DFT (PBEsol) run on CoNi₂Si₆ (Immm), (100) surface plane, 7.6 Å film (remark: doubtful) finished: DOS within ~0.2 eV of EF = 0.236 states/eV per atom
r2SCAN meta-GGA run on ZnCdIn₄S₈ (F-43m) finished: conduction-band effective mass = 0.14 m_0
PET-OMat-S (machine-learned potential) run on GeSi₅N₈ (R-3m), neutral silicon vacancy (6-fold site), 28-atom cell, from the pure elements finished: ΔEf = 8.55 eV
DFT (PBE) run on Zn₂Hg₂S₃Se (Pmm2) finished: computed largest eigenvalue gap in the neighborhood of the Fermi level = 0.269 eV, computed energy gap between occupied and unoccupied states = 0.269 eV
revTPSS run on PtPdTe₂S₂ (Pm), neutral sulfur-on-tellurium antisite (9-fold site), 24-atom cell, from the pure elements (remark: doubtful: it includes the strain energy of another functional's geometry) finished: ΔEf = 0.25 eV
DFT (PBEsol) run on BiSbTa₂Se₈, 2D sheet finished: WF = 5.60 eV
DFT-LDA run on TiMoNH (R3m) (remark: doubtful: it includes the strain energy of another functional's geometry) finished: ΔEf = -1.02 eV atom⁻¹
DFT (PBEsol) run on Ta₂Se (P4/nmm) finished: cell parameter a = 3.359 Å, lattice constant c = 9.852 Å, mass per unit volume = 13.17 g/cm^3, nearest-neighbor distance averaged over all atoms = 2.713 Å, minimum interatomic distance = 2.664 Å; vs experiment: a = 3.375, c = 9.832 Å
MACE-MPA-0+D3(BJ) (machine-learned potential) run on In₄Se₃S (P3m1), neutral indium vacancy (site 2 of 4), 32-atom cell, from the pure elements finished: ΔEf = 2.11 eV
PET-OMAD-S (machine-learned potential) run on RuIr3Ni2Si3 (P3m1), Ag substituting for Ir (next to 3 Ni, 1 Ru and 6 Si), 1 in 12 finished: substitutional energy = 1.60 eV
HSE06@PBE run on ZrO2 (P42/nmc), (100) surface, 5.4 Å film finished: electron affinity (EA) = 1.65 eV; vs experiment: ZrO2 (phase not stated): electron affinity 2.5 eV
r2SCAN meta-GGA run on PtNiSi₂ (Pmc2₁), (010) surface plane, 11.7 Å film finished: surface energy σ = 2.20 J/m^2
DFT (PBEsol) run on Cd₄ZnS₃Se₂ (Cm) finished: atomic volume = 24.8 Å^3/atom
DFT (PBEsol) run on MnS (R-3m) finished: highest spin magnetic moment among all atomic sites = 4.038 Bohr magnetons; vs experiment: MnS (α, Fm-3m): ordered moment 5 μB (for Mn, low temperature, neutron diffraction)
DFT (PBEsol) run on pyrite-type nickel disulfide (Pa-3) finished: cell parameter a = 5.520 Å, mass per unit volume = 4.849 g/cm^3, nearest-neighbor distance averaged over all atoms = 2.162 Å, minimum interatomic distance = 2.083 Å; vs experiment: a = 5.69 Å (pyrite, single crystal), density 4.45 g/cm³ (pycnometry)
r2SCAN meta-GGA run on bcc tantalum, neutral tantalum self-interstitial, 32-atom cell, from the pure elements finished: ΔEf = 6.94 eV
HSE06@PBE run on InGaN₂ (P3m1), (11-20) surface plane, 8.4 Å film finished: computed energy gap = 1.70 eV; vs experiment: In0.5Ga0.5N (alloy, wurtzite, P63mc): band gap 1.75 eV (film, 295 K, optical absorption)
WC run on InAlAsSb (R3m) finished: DOS within ~0.4 eV of EF = 0.056 states/eV per atom
DFT-LDA run on Sb₈Se₅S₇ (Pm) finished: harmonic average of the effective mass of holes over crystal directions = 0.639 m_0
vdW-DF-C09 run on Zr₃MoN₄ (P-6m2), hafnium-for-zirconium substitution (site 2 of 2), 1 in 12 finished: DOS within ~0.4 eV of EF = 0.527 states/eV per atom
rSCAN run on Nb₂O₅ (niobium pentoxide) (Pmmn) finished: computed direct gap Eg,dir = 3.303 eV; vs experiment: Nb2O5 (orthorhombic, Pbam): band gap 3.5 eV
DFT (PBE) run on CoAg (P-6m2), (11-20) surface plane, 9.3 Å film (remark: doubtful) finished: spin polarization around the Fermi energy = -71.80 %
DFT (PBEsol) run on Ba₃NiTa₂O₉ (barium nickel tantalate) (P-3m1), neutral tantalum self-interstitial, 30-atom cell (remark: doubtful: the moment doesn't fit the electron count, so bands are partly filled on this k-mesh) finished: M_tot per cell = 1.148 Bohr magnetons, highest spin magnetic moment among all atomic sites = 1.326 Bohr magnetons
DFT (PBEsol) run on Li2FeCl4 (Cmmm), neutral Fe-on-Li antisite, 28-atom cell, from the pure elements finished: ΔEf = 3.51 eV